Within PET-OMAD-S (machine-learned potential), ordered NaI0.5Cl0.5 [P4/mmm, No. 123] is found to have a mean atomic volume of 28.1 Å3/atom.
fcc palladium (under 20 GPa pressure) was studied in PBE, where its mean atomic volume equals 14.0 Å3/atom. Experiment gives Pd (Fm-3m) at ambient pressure a volume of 14.75 Å³/atom (diffraction).